When Sr2TiZrO6 (P4/mmm) (at 3 GPa) is calculated with DFT (PBEsol), the mean atomic volume is 12.8 Å3/atom.
When tantalum platinum selenide (TaPtSe4) (C2/m, monoclinic) is calculated with PBE+D3(BJ), the mean atomic volume is 21.7 Å3/atom.
When HfZr2N3 (P21/m) is calculated with DFT (PBE), the mean atomic volume is 12.0 Å3/atom.
When molybdenum cobalt silicide (MoCoSi) (F-43m, cubic) is calculated with DFT-LDA (remark: doubtful), the mean atomic volume is 13.5 Å3/atom.
In the lab, unstrained TiO2 (P42/mnm) shows a volume of 10.39 Å³/atom (diffraction). When rutile TiO2 (P42/mnm, tetragonal) (-1.2% biaxial strain in the (110) plane) is calculated with DFT (PBE), the mean atomic volume is 10.5 Å3/atom.
In experiments on ScN (Fm-3m), the volume is 11.39 Å³/atom (diffraction). When rock-salt ScN (Fm-3m) is calculated with PW91, the mean atomic volume is 11.5 Å3/atom.
Experiment gives unstrained Ta5Si3 (I4/mcm) a volume of 15.44 Å³/atom (diffraction). We ran SevenNet-l3i5 (machine-learned potential) on α-Ta5Si3 (-0.5% biaxial strain in the (001) plane) and found that its mean atomic volume is 16.0 Å3/atom.
As measured, C1 O2 (Pa-3) has a volume of 14.82 Å³/atom (150 K, diffraction). We ran DFT (PBEsol) on C1 O2 (C2, monoclinic) and found that its mean atomic volume is 9.2 Å3/atom.